Calculated properties

GFN1-xTB (tight binding) gives Mo$_4$S$_7$Se [#8] (remark: doubtful: it relaxed to a cell whose proportions differ from the given one's by over 8%) an electron effective mass m* of 0.82 m0.
DFT-PBEsol predicts that a sheet of SnSSe (-1.6% biaxial strain in its plane) has an electron effective mass m* of 0.32 m0.
r2SCAN+rVV10 predicts that Rb4Pd3Ni3S8 [C2] (+1% biaxial strain in the (001) plane) has an electron effective mass m* of 1.04 m0.
PBE+D3(BJ) gives AlB$_3$N$_4$ [#25] (remark: doubtful) an electron effective mass m* of 0.74 m0.
LAK gives HfPdS$_4$ [#10] an electron effective mass m* of 0.47 m0.
GLLB-SC predicts that SnSiS$_4$ [#82] has an electron effective mass m* of 0.50 m0.
DFT-PBEsol gives Y$_2$TaNbO$_8$ [#5] (-2.4% biaxial strain in the (010) plane) (remark: doubtful) an electron effective mass m* of 2.41 m0.
SCAN gives HfTi$_3$O$_8$ [#21] (+2.25% uniaxial strain along [100], other dimensions held) an electron effective mass m* of 0.73 m0.
GLLB-SC predicts that SnSi$_5$C$_6$ [#6] has an electron effective mass m* of 0.31 m0.
DFT-PBEsol gives ordered Sr0.5Ba0.5HfO3 [P4/mmm, tetragonal] an electron effective mass m* of 0.47 m0.
DFT-PBEsol gives In2Al3N5 [R3m] (+2% biaxial strain in the (0001) plane) an electron effective mass m* of 0.16 m0.
WC predicts that BaSrZr$_2$O$_6$ [#38] has an electron effective mass m* of 0.52 m0.
DFT-PBEsol predicts that Sc$_2$ZnSnO$_6$ [#187] has an electron effective mass m* of 0.46 m0.
revTPSS gives LaScAl2O6 [I-42m] an electron effective mass m* of 1.18 m0.
DFT (LDA) predicts that rutile titanium dioxide [#136] (remark: doubtful) has an electron effective mass m* of 0.78 m0. When TiO2 (anatase, I41/amd) is measured, the electron mass is 1 m_e (smallest effective mass, slightly oxygen-deficient).
DFT-PBEsol predicts that Ba$_2$TiSnO$_6$ [#38] (+2.4% uniaxial strain along [001]) has an electron effective mass m* of 0.47 m0.
DFT-PBE gives HfZr3O8 [P-4m2] (+3% biaxial strain in the (001) plane) an electron effective mass m* of 0.82 m0.
DFT-PBEsol gives Mg$_5$S$_4$Se [#44] an electron effective mass m* of 0.24 m0.
DFT-PBE gives Sc$_4$Ga$_3$BN$_8$ [#6] (at 3 GPa) an electron effective mass m* of 0.35 m0.
DFT-PBEsol predicts that B1 magnesium sulfide (-2% biaxial strain in the (001) plane) has an electron effective mass m* of 0.35 m0.
DFT-PBEsol gives tetragonal SrSnO3 [I4/mcm] (+3% biaxial strain in the (100) plane, other dimensions held) an electron effective mass m* of 0.28 m0.
DFT-PBE predicts that LiInSeTe [#24] (-0.75% biaxial strain in the (001) plane) has an electron effective mass m* of 0.21 m0.
optB86b-vdW predicts that PbCaTi$_2$O$_6$ [#160] has an electron effective mass m* of 1.14 m0.
DFT-r2SCAN gives InGaP$_2$ [#115] (on the lattice of InAlP2) an electron effective mass m* of 0.11 m0. Experimentally, InGaP2 (alloy, F-43m) has an electron mass of 0.092 m_e (film, optically detected cyclotron resonance).